{"formula": "S4Se4Sn3Ta", "sg": "P2/m, #10", "case": "substitutional arsenic on the sulfur site (next to 2 Sn and 1 Ta), 1 in every 8 substituted", "xc": "PET-MAD-S 1.6 (machine-learned potential)", "remark": "doubtful: it includes the strain energy of another functional's geometry", "substitution energy E_sub [eV]": 1.48}
{"formula": "Co2CuNi2", "case": "(10-10) film, about 8 Å thick, orientation given in the ordered crystal's axes, with palladium in place of the outermost nickel", "xc": "r2SCAN", "work function Φ [eV]": 4.39}
{"formula": "iron chromite", "sg": "Cmcm, #63", "case": "neutral antisite chromium on the iron sublattice, 42-site supercell", "xc": "optB88-vdW", "remark": "doubtful", "net μ_spin per cell [Bohr magnetons]": 0.170, "largest local magnetic moment (spin contribution) [Bohr magnetons]": 3.530}
{"formula": "ZrTa2Nb3", "sg": "P4/mmm", "case": "(110) surface, 4.7 Å film", "xc": "r2SCAN", "work function Φ [eV]": 4.39}
{"formula": "C40 vanadium disilicide", "sg": "P6_222, #180", "case": "(11-20) face, slab thickness = 9.8 Å", "xc": "HSE06", "work function Φ [eV]": 4.40, "experiment": "VSi2 (P6422): work function = 4.63 eV (photoemission in ultrahigh vacuum)"}
{"formula": "Mo2NiRh", "sg": "Pmmm, #47", "case": "(110) face, slab thickness = 8.8 Å", "xc": "LDA", "work function Φ [eV]": 5.21}
{"formula": "In2Ga2SSe3", "sg": "Pm", "xc": "rev-vdW-DF2", "frequency of the lowest Γ-point optical mode (negative values denote imaginary frequencies) [cm^-1]": 45.57}
{"formula": "D88 pentatitanium trisilicide", "case": "substitutional cadmium on the silicon site, 1 in every 12 substituted", "xc": "TM", "remark": "doubtful: it includes the strain energy of another functional's geometry", "substitution energy E_sub [eV]": 3.20}
{"formula": "CdK2S4Sn", "sg": "I-42m, #121", "case": "(001) face, slab thickness = 16.8 Å", "xc": "r²SCAN+D3(BJ)", "surface energy σ [J m-2]": 1.00}
{"formula": "C4Mo2TaW", "sg": "P3m1, #156", "xc": "PET-OMat-S (machine-learned potential)", "c44 [GPa]": 195.9, "Voigt-Reuss-Hill Poisson ratio ν_VRH": 0.238, "longitudinal sound speed in the polycrystalline material [km/s]": 7.285, "polycrystalline transverse sound velocity [km/s]": 4.273, "Debye temperature from elastic constants [K]": 639.5}
{"formula": "Cu3Ta", "sg": "P4/mmm, #123", "case": "neutral copper vacancy (8-fold site), 32-site supercell", "xc": "r2SCAN", "N(E) within ~0.4 eV of EF [states/eV per atom]": 0.579}
{"formula": "Ge3Y5", "sg": "P6_3/mcm, #193", "case": "substitutional gallium on the germanium site, 1 in every 12 substituted", "xc": "HSE06", "N(E) within ~0.4 eV of EF [states/eV per atom]": 0.406}
{"formula": "Al2MoTi", "sg": "Imm2, #44", "case": "(010) face, slab thickness = 6.3 Å", "xc": "HSE03", "work function Φ [eV]": 4.31}
{"formula": "Ta2WB2", "case": "(100) film, about 12 Å thick (on the ordered crystal's own axes), with Mo for the outermost Ta", "xc": "PBEsol", "N(E) within ~0.2 eV of EF [states/eV per atom]": 0.447}
{"formula": "CP3S4Y8", "sg": "R-3m, #166", "case": "substitutional bismuth on the yttrium site (next to 1 C, 2 P and 3 S), 1 in every 16 substituted", "xc": "r2SCAN", "substitution energy E_sub [eV]": 4.32}
{"formula": "zirconium trisulfide", "sg": "P2_1/m, #11", "case": "substitutional manganese on the sulfur site (site 1 of 3), 1 in every 24 substituted", "xc": "AK13", "remark": "doubtful: the moment doesn't fit the electron count, so bands are partly filled on this k-mesh", "net μ_spin per cell [Bohr magnetons]": 4.335, "largest local magnetic moment (spin contribution) [Bohr magnetons]": 4.363}
{"formula": "VMo2TaS8", "sg": "Pmm2", "case": "W substituting for Mo (site 2 of 2), 1 in 4", "xc": "HSE06", "remark": "doubtful: it includes the strain energy of another functional's geometry", "substitution energy E_sub [eV]": 0.15}
{"formula": "NiSi4Zr4", "sg": "C2/m, #12", "case": "neutral zirconium vacancy (next to 3 Ni, 6 Si and 5 Zr), 27-site supercell", "xc": "OFR2", "remark": "doubtful: the average over energy may be far from the value at the Fermi level itself, and can even change the other way", "N(E) within ~0.4 eV of EF [states/eV per atom]": 0.489}
{"formula": "Co3Fe2Ni4", "sg": "C2/m, #12", "xc": "SevenNet-l3i5 (machine-learned potential)", "remark": "doubtful: it relaxed to a cell whose proportions differ from the given one's by over 8%", "bulk modulus [GPa]": 166}
{"formula": "Ag4BiSn", "sg": "F-43m, #216", "case": "substitutional silicon on the bismuth site, 1 in every 4 substituted", "xc": "r2SCAN", "remark": "doubtful", "substitution energy E_sub [eV]": 0.79}
{"formula": "CsHg2InSe4", "sg": "I222, #23", "case": "(001) face, slab thickness = 13.8 Å", "xc": "PBEsol", "E_vac − E_CBM [eV]": 4.11}
{"formula": "Mg3Y", "sg": "Pm-3m, #221", "case": "neutral magnesium vacancy, 32-site supercell", "xc": "vdW-DF3-opt2", "N(E) within ~0.4 eV of EF [states/eV per atom]": 0.841}
{"formula": "Mg2PdSn2", "sg": "I4_1/amd, #141", "case": "(101) face, slab thickness = 9.1 Å", "xc": "sX-LDA", "remark": "doubtful: it includes the strain energy of another functional's geometry", "surface energy σ [J m-2]": 0.67}
{"formula": "Cl4F3HK2V2", "sg": "Fmmm, #69", "xc": "r2SCAN", "remark": "doubtful: it includes the strain energy of another functional's geometry", "formation enthalpy [eV/atom]": -2.16}
{"formula": "N8Sc3Zr5", "sg": "R-3m, #166", "case": "neutral nitrogen vacancy (next to 2 Sc and 4 Zr), 32-site supercell", "xc": "r2SCAN", "average outward relaxation of the first-neighbor shell around the defect [Å]": 0.053, "maximum displacement of a host atom from its unrelaxed position [Å]": 0.066}
{"formula": "Ta2Sn3Se10", "sg": "P-1", "xc": "rVV10", "N(E) within ~0.4 eV of EF [states/eV per atom]": 0.315}
{"formula": "CrCu2Na2Te4", "sg": "C2/m, #12", "case": "(010) face, slab thickness = 7.9 Å", "xc": "HSE06", "work function Φ [eV]": 4.71}
{"formula": "MoNb2Se8W", "sg": "P-6m2, #187", "xc": "r²SCAN+D3(BJ)", "N(E) within ~0.4 eV of EF [states/eV per atom]": 0.392}
{"formula": "BaMn3As3", "sg": "P63/m", "case": "(0001) surface, 6.1 Å film", "xc": "r2SCAN", "largest local magnetic moment (spin contribution) [Bohr magnetons]": 4.119}
{"formula": "GeSc2Te4", "sg": "I-4m2, #119", "case": "(100) face, slab thickness = 5.8 Å", "xc": "PBEsol", "IP [eV]": 4.94}
{"formula": "MoNbW6", "sg": "Cmmm, #65", "xc": "HSE06", "N(E) within ~0.4 eV of EF [states/eV per atom]": 0.318}
{"formula": "Ag2SeO4", "sg": "Fddd", "case": "(001) surface, 12.5 Å film", "xc": "PBEsol", "surface energy σ [J m-2]": 0.35}